Calculated properties

- Cs3Mn2Fe4As6 (#71): DFT-PBE volume per atom 24.4 A^3/atom
- TaCrGe (#129): DFT-r2SCAN largest atom-resolved magnetic moment 2.69 μB, magnetisation μ0M 0.00 T, absolute value of the spin polarization at EF 0.0 %, E(lowest non-FM order) − E(FM) -341 meV per magnetic atom
- Ca2Mn2O5 (#55): r2SCAN+U largest atom-resolved magnetic moment 3.15 μB, magnetisation μ0M 0.00 T, E(lowest non-FM order) − E(FM) -79 meV per magnetic atom
- Nb2Si (I4/mcm): DFT-r2SCAN incompressibility 200 GPa
- Mn4FeBe7 (#164): DFT-r2SCAN net magnetization 0.00 μB/atom
- TlFeSe2 (#12): DFT-r2SCAN volume per atom 27.2 A^3/atom [experimental value: volume 25.75 Å³/atom (diffraction)]
- Si2SeS3 (F222): r2SCANh volume per atom 26.9 A^3/atom
- orthorhombic lanthanum vanadite: r2SCAN+rVV10 crystallographic density Dx 6.63 g/cm3, atomisation energy per atom 6.90 eV atom⁻¹